Computed values

- GaSe (#12): HSE06+D3 decomposition energy ΔEd (compound minus competing phases) 45 meV per atom
- InAlSe2 (#187): HSE06 calculated direct gap Eg^dir 2.01 eV
- Lu2MgS4 (Fd-3m): HSE06 calculated direct gap Eg^dir 2.89 eV, mass per unit volume 5.05 g cm⁻³, decomposition energy ΔEd (compound minus competing phases) -13 meV per atom
- ThRu2B2 (#70): PBE mass per unit volume 10.12 g cm⁻³, decomposition energy ΔEd (compound minus competing phases) -28 meV per atom, cohesive energy 7.03 eV atom⁻¹, Fermi-level density of states 0.31 per eV per atom
- Li2Ti2O5 (P4/nmm): HSE06 calculated direct gap Eg^dir 5.19 eV, mass per unit volume 3.13 g cm⁻³, decomposition energy ΔEd (compound minus competing phases) 34 meV per atom; vs experimental value: Li2Ti2O5 (cubic): density = 3.5 g/cm³
- Mg3TeSeS (#9): r²SCAN mass per unit volume 3.17 g cm⁻³, decomposition energy ΔEd (compound minus competing phases) 23 meV per atom, cohesive energy 3.53 eV atom⁻¹
- orthorhombic NaTaO3 (#62): r²SCAN cell volume per atom 11.7 Å^3/atom; vs experimental value: volume = 12.54 Å³/atom (diffraction)
- RbCuMn3S4 (Ima2): PBE net magnetization 0.00 μB/atom